Simulation summary

formula  space group  case  theory  result  observed
BaZn2AgSi  I4mm  on the lattice of BaMg2AgSi  r²SCAN+SOC  density of states within about 0.2 eV of the Fermi level 0.411 states/eV per atom  -
AgInZr6  Pm-3  -  vdW-DF-cx  density of states within about 0.2 eV of the Fermi level 0.914 states/eV per atom  -
Al2In2P3Sb  R3m  biaxial ε∥ = -1%, (11-20) plane  HSE  volume 24.8 Å³/atom  -
Bi2La2Lu2PSb  P2/m  -  HSE  density of states within about 0.4 eV of the Fermi level 0.112 states/eV per atom; highest zone-centre vibration of the computed cell 229.6 cm⁻¹  -
CaMg5Bi4  P-3m1  -  GGA-PBEsol  bulk modulus 39 GPa  -
Al3CoNiRu  P4mm  biaxial ε∥ = +2%, (001) plane  r²SCAN+rVV10  volume 12.4 Å³/atom  -
Cu2CdTiS2Se2  Fmm2  -  GGA-PBEsol  computed band gap 0.53 eV  -
AgGaMg2Te4  I-42m  uniaxial strain ∥ [001]: +3%  r²SCAN+SOC  computed smallest direct gap 1.502 eV  -
WNbCSn  P-6m2  -  r²SCAN  resistivity at 300 K 47.3 μΩ cm  -
La2NiZn  R3m  -  r²SCAN+SOC  density of states within about 0.2 eV of the Fermi level 1.091 states/eV per atom; mean Fermi velocity 2.307 10⁵ m/s  -
MgN4WZn2  I-42m  -  PET-OMat-S (machine-learned potential)  volume 12.8 Å³/atom  -
NiSn3Sr  Fmm2  -  r²SCAN+rVV10  volume 24.2 Å³/atom  NiSn3Sr (I4mm): volume = 24.44 Å³/atom (diffraction)
CdCu2SSe3Sn  Cm  -  HSE  formation energy -0.51 eV/atom  -
Fe5W3  P4/mmm  -  MACE-MPA-0 (machine-learned potential)  bulk modulus 201 GPa  -
IrMoTa2  Fm-3m  -  rVV10  lowest optical phonon at the zone centre (negative if imaginary) 133.0 cm⁻¹  -
AlCuY2  P4/mmm  -  GGA-PBEsol  density of states within about 0.2 eV of the Fermi level 0.705 states/eV per atom; mean Fermi velocity 3.257 10⁵ m/s; shear modulus (Hill average) 39.10 GPa; Young's modulus (Hill average) 99.32 GPa; elastic constant C11 108.7 GPa; elastic constant C12 46.66 GPa  -